First-principles data

At the PBE level, O3 Pb1 Ti1 (P4mm) (biaxial ε∥ = +0.75%, (001) plane) (remark: doubtful: it relaxed to a cell whose proportions differ from the given one's by over 8%) shows an atomic volume of 14.1 Å³/atom. When unstrained O3 Pb1 Ti1 (P4mm) is measured, the volume is 12.67 Å³/atom (158 K, diffraction).
According to PET-OMAD-S (machine-learned potential), As2 B1 Ga1 (P-4m2) has a Hill shear modulus of 57.15 GPa, a modulus of elasticity (Hill average) of 142.1 GPa, a c11 of 178.1 GPa, a c12 of 34.81 GPa, a c13 of 61.08 GPa and a c33 of 161.7 GPa.
At the HSE06@PBE level, SrZn2As2 (P-3m1) shows a calculated electronic band gap of 1.09 eV.
According to r2SCAN, Al1 Cu1 Ti1 (I4mm) has an in-plane ρλ product of 14.32 10⁻¹⁶ Ω m² and an out-of-plane (c-axis) ρλ product of 9.955 10⁻¹⁶ Ω m².
According to MACE-MPA-0 (machine-learned potential), C1 Mg1 N2 (R-3m) (biaxial ε∥ = -1.2%, (0001) plane) has a total energy per atom referenced to zero strain of 2.350 meV per atom and an average in-plane stress (tensile positive) of -2.769 GPa.
According to PBEsol, half-Heusler NbRuSb (F-43m) has an atomic volume of 19.1 Å³/atom.
At the optB88-vdW level, chalcopyrite LiGaTe2 shows an electron band mass of 0.20 m0.
At the PBEsol level, Ga1 H1 Si1 Sr1 (P3m1) shows a crystal density of 4.280 g cm⁻³, a length of lattice vector a of 4.151 Å, a cell parameter along the c axis of 4.848 Å and a Si-site bond length averaged over the 3 nearest neighbours of 2.447 Å. Experimentally, Ga1 H1 Si1 Sr1 (P3m1) has a = 4.188, c = 5.003 Å (diffraction).